BiLi2SbO6 [R3] by PET-MAD-S 1.6+D3(BJ) (machine-learned potential) (remark: without LO-TO splitting) -> highest optical phonon frequency at Γ 736 cm-1
ordered AlTe0.25Se0.5S0.25 [P3m1] by PBE+D4 (remark: without LO-TO splitting) -> highest optical phonon frequency at Γ 464 cm-1
A15 IrNb3 by GGA-PBE (remark: without LO-TO splitting) -> highest optical phonon frequency at Γ 287 cm-1
β-quartz GeO2 by GGA-PBE (remark: without LO-TO splitting) -> highest optical phonon frequency at Γ 974 cm-1; vs experiment: GeO2 (rutile, P42/mnm): highest zone-centre phonon 870 cm⁻¹ (single crystal, nonpolarized backscattering Raman)
CrZr2HfN4 [P4mm] by MACE-MPA-0 (machine-learned potential) (remark: not the ground state; without LO-TO splitting) -> highest optical phonon frequency at Γ 594 cm-1
Ag3BSe3 [R-3c] by SevenNet-0 (machine-learned potential) (remark: doubtful: it relaxed to a cell whose proportions differ from the given one's by over 8%; without LO-TO splitting) -> highest optical phonon frequency at Γ 657 cm-1
Co2PdPt [Pmmm] by PET-OMat-S (machine-learned potential) (remark: without LO-TO splitting) -> highest optical phonon frequency at Γ 213 cm-1
SnSe2, two-dimensional (2D) nanosheet by PET-OMat-S (machine-learned potential) (remark: without LO-TO splitting) -> highest optical phonon frequency at Γ 251 cm-1
GaAlN2 [P3m1], +1% uniaxial strain along [1-100] by GGA-PBEsol (remark: without LO-TO splitting) -> highest optical phonon frequency at Γ 697 cm-1
MgLiAg4La2 [P4/mmm] by PET-MAD-S 1.6 (machine-learned potential) (remark: without LO-TO splitting) -> highest optical phonon frequency at Γ 223 cm-1
Nb2HfCN2 [P3m1] by SevenNet-0 (machine-learned potential) (remark: without LO-TO splitting) -> highest optical phonon frequency at Γ 542 cm-1
fluorite-type CoSi2 [Fm-3m], -1.5% isotropic strain within the (111) plane by GGA-PBEsol (remark: without LO-TO splitting) -> highest optical phonon frequency at Γ 362 cm-1
ordered Hg0.5Zn0.5S [P3m1], (0001) plane strained biaxially by -3.6%, remaining dimensions unchanged by DFT-LDA (remark: without LO-TO splitting) -> highest optical phonon frequency at Γ 382 cm-1
ordered Sc0.5Al0.5N [P3m1], -3% isotropic strain within the (0001) plane by GGA-PBE (remark: without LO-TO splitting) -> highest optical phonon frequency at Γ 683 cm-1
Al6Ni2Ru [P-3m1] by PET-OMat-S (machine-learned potential) (remark: without LO-TO splitting) -> highest optical phonon frequency at Γ 307 cm-1
cubic GaN by GGA-PBE (remark: without LO-TO splitting) -> highest optical phonon frequency at Γ 513 cm-1; vs experiment: highest zone-centre phonon 552 cm⁻¹
TaNb3C4 [P-6m2] by MACE-MPA-0 (machine-learned potential) (remark: without LO-TO splitting) -> highest optical phonon frequency at Γ 511 cm-1
C [Fd-3m] by PET-OMat-S (machine-learned potential) (remark: without LO-TO splitting) -> highest optical phonon frequency at Γ 1245 cm-1; vs experiment: highest zone-centre phonon 1332 cm⁻¹ (diamond, single crystal, Raman)
Cd2HgS3 [I-4m2], +2% biaxial strain in the (001) plane by PET-OMat-S+D3(BJ) (machine-learned potential) (remark: without LO-TO splitting) -> highest optical phonon frequency at Γ 270 cm-1
SnCdSeTe [R3m], on the lattice of SnGeSeTe by rVV10 (remark: without LO-TO splitting) -> highest optical phonon frequency at Γ 133 cm-1
AlScZnO4 [R3m] by GGA-PBEsol (remark: without LO-TO splitting) -> highest optical phonon frequency at Γ 777 cm-1
NbScO4 [P-4m2] by GGA-PBEsol (remark: without LO-TO splitting) -> highest optical phonon frequency at Γ 656 cm-1
AgHf2 [I4/mmm], -1.5% isotropic strain within the (001) plane by GGA-PBEsol (remark: doubtful: differences from other cells or methods may come from unequal k-meshes, smearings or other settings; without LO-TO splitting) -> highest optical phonon frequency at Γ 159 cm-1
Ru4PbSi3 [R3] by MACE-MPA-0 (machine-learned potential) (remark: without LO-TO splitting) -> highest optical phonon frequency at Γ 395 cm-1
rhombohedral Sb [R-3m], +1% biaxial strain in the (0001) plane by GGA-PBEsol (remark: without LO-TO splitting) -> highest optical phonon frequency at Γ 134 cm-1; vs experiment: unstrained Sb (rhombohedral beta-phase (grey arsenic type), R-3m): highest zone-centre phonon 149.2 cm⁻¹ (Raman spectroscopy)
MgLiAs [F-43m], [001] axis strained uniaxially by -0.75% by GGA-PBE (remark: without LO-TO splitting) -> highest optical phonon frequency at Γ 320 cm-1
Zr2HfSiO8 [C222] by MACE-MPA-0 (machine-learned potential) (remark: without LO-TO splitting) -> highest optical phonon frequency at Γ 796 cm-1
hexagonal diamond Sn by GFN1-xTB (tight binding) (remark: without LO-TO splitting) -> highest optical phonon frequency at Γ 224 cm-1; vs experiment: Sn (β-Sn, I41/amd): highest zone-centre phonon 126.6 cm⁻¹ (Γ5 mode, zero-pressure value of fit to pressure data, Raman spectroscopy)
FeLiSb [P4/nmm] by SevenNet-0 (machine-learned potential) (remark: without LO-TO splitting) -> highest optical phonon frequency at Γ 412 cm-1
FeOCl-type TiNBr by r2SCAN+rVV10 (remark: without LO-TO splitting) -> highest optical phonon frequency at Γ 664 cm-1
ZrTe2I2, two-dimensional (2D) nanosheet, in the unit cell of ThTe2I2 by GGA-PBEsol (remark: without LO-TO splitting) -> highest optical phonon frequency at Γ 224 cm-1
HfWO4 [Cmmm] by MACE-MPA-0 (machine-learned potential) (remark: doubtful: it relaxed to a cell whose proportions differ from the given one's by over 8%; without LO-TO splitting) -> highest optical phonon frequency at Γ 664 cm-1